Calculated properties

Within r2SCAN, monoclinic C3 Sc2 V2 (C2/m, no. 12) is found to have a net magnetic moment of 0.00 μB per atom. Within r2SCAN, the (100) surface of Bi3Ga5O12 (Ia-3d) is found to have a surface energy of 1.02 J/m². Within r2SCAN, monoclinic ordered NaBa1.5Ca2.5B3N6(110) surface (P2/m, no. 10) (remark: may be polar) is found to have a surface energy of 1.19 J/m². Within r2SCAN, rhombohedral Hf1 N1 Sc1 (R3m, no. 160) is found to have a formation energy of -1.43 eV per atom. Pd5Cu2Si (Pbam) was studied in r2SCAN, where its density equals 10.42 g/cm³, its energy above competing phases equals 6 meV/atom, its cohesive energy equals 4.48 eV/atom and its states at Fermi level equals 0.40 per eV per atom. Within r2SCAN, a He_i center in orthorhombic Al1 C1 Hf2 (Cmcm, no. 63) is found to have a binding energy of one added He atom of -2.76 eV, a volume that one added He atom takes up of 7.2 Å³ and a change of the cell's net moment with one He atom added of 0.00 μB. monoclinic C4 Hf4 N1 Ti1 (C2/m, no. 12) was studied in r2SCAN, where its volume equals 11.9 Å³ per atom. Within HSE06, SrLa2Co2ThO8 (P4/mmm) is found to have a theoretical least direct gap of 3.17 eV, a density of 7.04 g/cm³ and an energy above competing phases of 39 meV/atom. orthorhombic Bi2 Ge1 La1(001) surface (Pmma, no. 51) was studied in optB86b-vdW, where its work function equals 4.64 eV. As measured, La4 O12 Ti3 (R-3) has a band gap of 3.9 eV (powder, diffuse reflectance). Within r2SCANh, rhombohedral La4 O12 Ti3 (R-3, no. 148) is found to have a theoretical band gap of 4.34 eV. A neutral Vac_Ag center in orthorhombic Ag1 In1 S3 Se1 Sn1 (Ima2, no. 46) was studied in r2SCAN, where its change of the net moment by a vacancy equals 0.00 μB. hexagonal Co1 Mo1 P1 (P-62m, no. 189) was studied in r2SCAN, where its shear modulus equals 141 GPa and its Young's modulus equals 360 GPa. cubic ordered K2Hg0.75Cd0.25Te(221) surface (Pm-3m, no. 221) was studied in r2SCAN+rVV10, where its surface energy equals 0.32 J/m². Within r2SCAN+U, monoclinic Bi4 Cr1 O12 W1 (C2, no. 5) is found to have a shear modulus of 37 GPa and a Young's modulus of 93 GPa. Within r2SCAN, rhombohedral C2 Sb2 Ta3 (R-3m, no. 166) is found to have a net magnetic moment of 0.00 μB per atom. rhombohedral Ag4 Ga1 Pt4 (R-3m, no. 166) was studied in revTPSS, where its volume equals 16.3 Å³ per atom. Within r2SCAN, rhombohedral La1 N2 Ta1(10-14) surface (R-3m, no. 166) is found to have a work function of 1.83 eV. Within r2SCAN, Cd3SeS2 (Immm) is found to have a net magnetic moment of 0.00 μB per atom. Within r2SCAN, monoclinic Ir3 O7 (P2_1/c, no. 14) is found to have a volume of 10.8 Å³ per atom. HfRu8Si7 (P4/mmm) was studied in r2SCAN, where its net magnetic moment equals 0.00 μB per atom. orthorhombic Hf2 Sc6 Zr1 (Amm2, no. 38) was studied in PBEsol, where its shear modulus equals 41 GPa and its Young's modulus equals 104 GPa. Within HSE06, monoclinic Cr3 O6 Ru1 (C2, no. 5) is found to have a theoretical band gap of 2.04 eV. Within r2SCAN, tetragonal Be1 Ge1 Li2 S4 (I-4, no. 82) is found to have a shear modulus of 27 GPa and a Young's modulus of 69 GPa. Within r2SCAN, NaTh2Ga2Ge2N2 (P-3m1) is found to have a shear modulus of 25 GPa and a Young's modulus of 65 GPa. Within r2SCAN, monoclinic ordered BeGe0.4Si0.6N2(001) surface (P2_1, no. 4) is found to have an ionization potential of 6.55 eV. Within r2SCAN, cubic Fe2 Mo1 Si1 (Fm-3m, no. 225) is found to have a theoretical band gap of 0.00 eV. tetragonal aluminum antimonate(110) surface (I4_1md, no. 109) was studied in r2SCAN+rVV10, where its surface energy equals 1.74 J/m². CaPbV2O8 (C2) was studied in r2SCAN, where its volume equals 13.3 Å³ per atom. Within r2SCAN, trigonal As2 C3 Ta4(0001) surface (P-3m1, no. 164) is found to have a surface energy of 0.04 J/m². SrZnF4 (I41/a) (ion: Mn2+, site: Sr) was studied in r2SCAN+U, scaled to measurement, where its energy of Mn²⁺'s emission from r2SCAN+U equals 2.48 eV. cubic O7 Sc2 V2 (Fd-3m, no. 227) was studied in HSE06, where its net magnetic moment equals 0.18 μB per atom. Interstitial Na in LuOF (P4/nmm) was studied in r2SCAN, against HSE06's band edges, where its defect's donor level, below the conduction-band bottom equals 0.38 eV and its defect's deepest level, from the nearer band edge equals 0.38 eV.